formula; symmetry; case; functional; remark; volume [Å³/atom]; measured
B6N5Sb; Amm2, #38; -; r2SCAN+D3(BJ); -; 10.6; -
Pb2HfSnO6; C2/m, #12; -; SevenNet-0+D3(BJ) (machine-learned potential); -; 13.8; -
Al2B3N2P3; Cm, #8; -1.5% axial strain in the [010] direction; DFT (LDA); -; 11.5; -
thortveitite-type Mg2As2O7; C2/m; -; LAK; -; 12.0; volume = 11.77 Å³/atom (diffraction)
GeBrI; P3m1, #156; -; rev-vdW-DF2; -; 32.4; -
high quartz (silicon dioxide); -; -; DFT (LDA); -; 13.4; volume = 13.23 Å³/atom (diffraction)
Pd3Co5Si8; Cm, #8; +3% axial strain in the [100] direction; DFT (r2SCAN); -; 12.8; -
CSi7; Cm, #8; (001) plane strained biaxially by -1.5%; PET-OMat-S (machine-learned potential); -; 17.2; -
Y2ScAlO6; P-6m2, #187; (0001) plane strained biaxially by -0.5%; DFT (r2SCAN); -; 12.6; -
Li2ClBr; P3m1, #156; (0001) plane strained biaxially by +2%; PET-MAD-S 1.6 (machine-learned potential); -; 23.2; -
Ti3Al3C5; P6_3/mmc, #194; -; SevenNet-0 (machine-learned potential); -; 10.8; -
InNa3O2; Pmmm, #47; -; revPBE; -; 18.9; -
BaCr2As2; I4/mmm, #139; -; SevenNet-l3i5 (machine-learned potential); doubtful: it relaxed to a cell whose proportions differ from the given one's by over 8%; 22.3; -
K4CdAsP; R3m, #160; -; DFT (r2SCAN); -; 37.3; -
AuSn2Sb2; C222; -2.25% uniaxial strain along [100]; PET-OMat-S (machine-learned potential); -; 26.7; -
Ti4C3; R-3m, #166; (10-10) plane strained biaxially by -1.5%; DFT-PBEsol; -; 12.2; -